formula & symmetry & system & measured & functional & remark & result \\
\hline
Co$_2$ZrGe$_2$ & I4/mmm & +0.8% biaxial strain in the (110) plane & - & PET-OMat-S (machine-learned potential) & without LO-TO splitting & highest zone-center phonon frequency 321 cm-1 \\
Nb$_4$InC$_2$Te & P$\bar{6}$m2 & - & - & vdW-DF-cx & - & density of states within about 0.2 eV of the Fermi level 0.514 states/eV per atom \\
SrSnO$_3$ & Cmcm & - & SrSnO3 (Pnma): volume 13.07 Å³/atom (diffraction) & N12 & - & volume 13.1 Å³/atom \\
Zr2MoTiSi4 & Pm & - & - & HSE06 & - & calculated band gap 0.00 eV \\
ζ′-Au$_5$Sn & - & - & - & HSE06 & - & lowest optical phonon at the zone centre (negative if imaginary) 38.71 cm⁻¹ \\
Zr$_6$AuP$_2$ & P$\bar{6}$2m & - & - & HSE06 & - & density of states within about 0.2 eV of the Fermi level 0.508 states/eV per atom \\
RhCuAl$_6$ & Fm$\bar{3}$m & - & - & LDA & - & volume 14.1 Å³/atom \\
RaMgPH & P3m1 & +0.5% biaxial strain in the (0001) plane & - & PBEsol & - & energy relative to the unstrained cell 0.344 meV/atom; mean in-plane stress, positive in tension 0.534 GPa \\